CSi5 (I-4m2) (+1.5% shear strain between [100] and [001]) was studied in MEAM (force field), where its ΔE vs. the undeformed cell equals 0.965 meV atom⁻¹ and its shearing stress equals 1.230 GPa.
SnSi<sub>2</sub>O<sub>6</sub> (C2) (-1% uniaxial strain parallel to [001]) was studied in rev-vdW-DF2, where its m<sub>e</sub>* equals 0.55 mₑ.
A 2D slab of SnPbGeTe<sub>4</sub> (+0.8% in-plane biaxial strain) was studied in DFT (PBE), where its electronic density of states near the Fermi level (within about 0.2 eV) equals 0.517 states/eV per atom.
Within DFT (PBE), AlGaInSb<sub>3</sub> (P3m1) (+1% biaxial strain parallel to (0001)) is found to have a ΔE vs. the undeformed cell of 1.805 meV atom⁻¹ and an average in-plane stress (σ<sub>xx</sub> + σ<sub>yy</sub>)/2 (tensile > 0) of 0.913 GPa.
Cu2AlGaO4 (P-3m1) was studied in SevenNet-l3i5 (machine-learned potential), where its volume per atom equals 10.8 Å3/atom.
Within DFT (PBE), an ultrathin sheet of Nb1 Te4 W1 is found to have an electronic density of states near the Fermi level (within about 0.2 eV) of 0.654 states/eV per atom.
Within DFT (PBE), Zr3PtS8 (R-3m) (-3% biaxial strain in the (11-20) plane) (remark: doubtful: the gap is so narrow that the bands may be inverted) is found to have an orientationally averaged effective hole mass (harmonic average) of 0.532 mₑ.
Within PET-MAD-S 1.6 (machine-learned potential), SnSi<sub>2</sub> (P-3m1) is found to have a volume per atom of 24.8 Å3/atom.
Within PBE+SOC, HfC (Fm-3m) (on the lattice of TaC) is found to have an electronic density of states near the Fermi level (within about 0.2 eV) of 0.121 states/eV per atom.
Within DFT (PBEsol), NiB (Cmcm) (-1.5% uniaxial strain along [001]) (remark: without LO-TO splitting) is found to have a highest phonon wavenumber at q = 0 (without LO–TO splitting) of 811 cm⁻¹.
Within DFT (PBEsol), GeSi3C4 (P3m1) is found to have a volume per atom of 10.7 Å3/atom.
Within DFT (PBE), HgMnSe<sub>2</sub> (Cm) (+3% uniaxial strain parallel to [001]) is found to have a unit-cell edge length a of 7.375 Å, a unit cell dimension b of 4.247 Å, a unit-cell parameter c of 7.603 Å, a theoretical density of 6.174 g cm⁻³, a mean nearest-neighbor separation of 2.575 Å and a distance from manganese to the closest atom in its first coordination shell of 2.534 Å.
TaTiGe<sub>2</sub>Si<sub>2</sub> (F222) ([010], [001] shear strain component = +1.5%) was studied in r2SCAN meta-GGA, where its mean nearest-neighbor separation equals 2.568 Å, its distance from germanium to the closest atom in its first coordination shell equals 2.547 Å and its maximum first-shell bond length around germanium equals 2.878 Å.
Within DFT (PBE), PbGe<sub>3</sub> (P-6m2) is found to have a volume per atom of 28.6 Å3/atom.
Within DFT (PBEsol), ZrHf<sub>2</sub>C<sub>3</sub> (P-3m1) is found to have a formation energy per atom of -1.00 eV per atom.
Within WC, AlGaO<sub>3</sub> (R3c) is found to have a computed bandgap of 3.68 eV. In the lab, AlGaO3 (alloy, R-3c) shows a band gap of 6.45 eV (film, XPS energy-loss onset).
Within r2SCAN meta-GGA, lithium niobite (P6<sub>3</sub>/mmc) (+3% biaxial strain parallel to (0001)) is found to have a m<sub>e</sub>* of 0.72 mₑ.
In4Se3S (P3m1) was studied in DFT-LDA, where its volume per atom equals 27.4 Å3/atom.
ZrV2Nb2N5 (Imm2) was studied in DFT (PBE), where its formation energy per atom equals -1.11 eV per atom.
Within r2SCAN meta-GGA, chalcopyrite AIS (I-42d) (-2% biaxial strain parallel to (110)) is found to have a lowest ω<sub>opt</sub>(Γ) (< 0 if imaginary) of 27.58 cm⁻¹.
Within DFT (PBE), NiCo<sub>2</sub>Si<sub>6</sub> (I4/mmm) (+0.8% biaxial strain parallel to (110)) is found to have a unit-cell edge length a of 3.805 Å, a unit-cell parameter c of 16.28 Å, a theoretical density of 4.862 g cm⁻³, a mean nearest-neighbor separation of 2.323 Å, a distance from cobalt to the closest atom in its first coordination shell of 2.311 Å and a maximum first-shell bond length around cobalt of 2.344 Å.
Within DFT (PBEsol), SnHfCa<sub>2</sub>O<sub>6</sub> (Pmm2) is found to have a computed minimum direct energy gap of 3.218 eV.
Within DFT (PBE), W5Mo2 (Fmmm) (-3% biaxial strain in the (001) plane) is found to have an electronic density of states near the Fermi level (within about 0.2 eV) of 0.488 states/eV per atom, a ΔE vs. the undeformed cell of 53.02 meV atom⁻¹ and an average in-plane stress (σ<sub>xx</sub> + σ<sub>yy</sub>)/2 (tensile > 0) of -18.30 GPa.
Within PET-OMat-S (machine-learned potential), CdMn<sub>5</sub>Se (P4/mmm) is found to have a volume per atom of 16.1 Å3/atom.
AlIn<sub>3</sub>O<sub>6</sub> (Cm) was studied in MACE-MPA-0+D3(BJ) (machine-learned potential), where its bulk modulus B<sub>0</sub> equals 115 GPa.
A 2D slab of Ge<sub>2</sub>SeTe (+1% in-plane biaxial strain) was studied in r²SCAN+rVV10, where its computed minimum direct energy gap equals 0.878 eV.
Au<sub>5</sub>Ag<sub>3</sub> (I4/mmm) (+2% biaxial strain parallel to (110)) was studied in DFT (PBE), where its volume per atom equals 17.9 Å3/atom.
kesterite copper zinc tin selenide (I-4) was studied in TPSS, where its computed bandgap equals 0.00 eV. In the lab, Cu2ZnSnSe4 (I-4) shows a band gap of 0.93 eV (tetragonal (kesterite or stannite), 300 K, spectroscopic ellipsometry).
hcp platinum was studied in SevenNet-0 (machine-learned potential) (remark: without LO-TO splitting), where its highest phonon wavenumber at q = 0 (without LO–TO splitting) equals 121 cm⁻¹.
Within DFT (PBE), Al<sub>2</sub>Ga<sub>2</sub>La (I4/mmm) is found to have a theoretical density of 5.355 g cm⁻³, a mean nearest-neighbor separation of 2.736 Å, a unit-cell edge length a of 4.267 Å, a unit-cell parameter c of 11.32 Å and an average of the 16 shortest interatomic distances from the La site of 3.411 Å. When it is measured, a = 4.276, c = 11.16 Å (BaAl4 type, approximate composition, end of homogeneity range).
AlGa<sub>2</sub>N<sub>3</sub> (P3m1) (+0.5% biaxial strain parallel to (0001)) was studied in DFT (PBE), where its orientationally averaged effective hole mass (harmonic average) equals 0.592 mₑ, its ΔE vs. the undeformed cell equals 0.747 meV atom⁻¹ and its average in-plane stress (σ<sub>xx</sub> + σ<sub>yy</sub>)/2 (tensile > 0) equals 2.125 GPa.
Within r²SCAN+rVV10, germanium(II) oxide (P4/nmm) is found to have a theoretical density of 5.415 g cm⁻³, a mean nearest-neighbor separation of 2.054 Å, a unit-cell edge length a of 3.554 Å, a unit-cell parameter c of 4.302 Å and an average of the 4 shortest interatomic distances from the Ge site of 2.054 Å.